Calculated properties

Crystal & Symmetry & System & Functional & Cell volume per atom [Å³ per atom] & measured \\
\hline
AuLi$_{4}$Cl$_{5}$ & P-1 & - & r2SCANh & 19.0 & - \\
SiO$_{2}$ & I4/mcm & - & PBE & 14.9 & SiO2 (P3121): volume = 12.58 Å³/atom (diffraction) \\
PdK$_{4}$P$_{2}$Br$_{2}$ & Ima2 & - & r2SCAN+rVV10 & 30.7 & - \\
Hg$_{2}$LaF$_{7}$ & Imm2 & - & r²SCAN & 13.7 & - \\
BaNdV2O6 & Fm-3m & - & PBE & 12.0 & - \\
Tl$_{4}$GdSbTe$_{2}$ & I4/mcm & - & r²SCAN & 31.9 & - \\
AlLuCs$_{2}$O$_{4}$ & Pca2$_{1}$ & - & r²SCAN & 19.7 & - \\
Au$_{2}$BaO$_{4}$ & I4$_{1}$/a & - & PBE & 15.8 & volume = 15.14 Å³/atom (diffraction) \\
Ta$_{3}$Lu$_{5}$O$_{6}$N$_{6}$ & P1 & - & HSE06 & 13.2 & - \\
VHg$_{3}$O$_{2}$F$_{6}$ & R-3m & - & r2SCAN+U+rVV10 & 14.0 & - \\
SiH2Br2 & P21/m & - & r2SCAN+D4 & 25.1 & - \\
BaTe2O6 & Cmcm & - & r²SCAN & 14.7 & - \\
ZnPtMn$_{3}$ & P2$_{1}$2$_{1}$2$_{1}$ & - & r²SCAN & 15.0 & - \\
GaPO$_{4}$ & C2 & - & r²SCAN & 17.1 & GaPO4 (P3121): volume = 12.74 Å³/atom (293 K, diffraction) \\
AgCsBr$_{2}$ & P4/nmm & - & r2SCAN+rVV10 & 34.6 & AgCsBr2 (Cmcm): volume = 33.86 Å³/atom (diffraction) \\
Na2CrMoO4 & R-3m & - & r2SCAN+U & 10.9 & - \\
PaTi2Si2C & P4/mmm & - & r²SCAN & 15.7 & - \\
Li4Co5O10 & R-3m & - & r2SCAN+U & 8.3 & - \\
InMgLa & P6$_{3}$/mmc & NSP calculation & r²SCAN & 28.6 & - \\
MoCs$_{2}$Cl$_{4}$ & P4/mmm & - & r2SCAN+U+rVV10 & 37.4 & - \\
NbNaO$_{2}$ & P6$_{3}$/mmc & - & PBE & 11.2 & volume = 11.01 Å³/atom (diffraction) \\
Y3CHSe2 & P63/mmc & - & r²SCAN & 18.7 & - \\
Bi$_{2}$TlO$_{4}$Br & P4/mmm & - & r²SCAN & 17.5 & - \\
NaSbO3 & Im-3 & - & r²SCAN & 11.4 & NaSbO3 (R-3): volume = 12.92 Å³/atom (diffraction) \\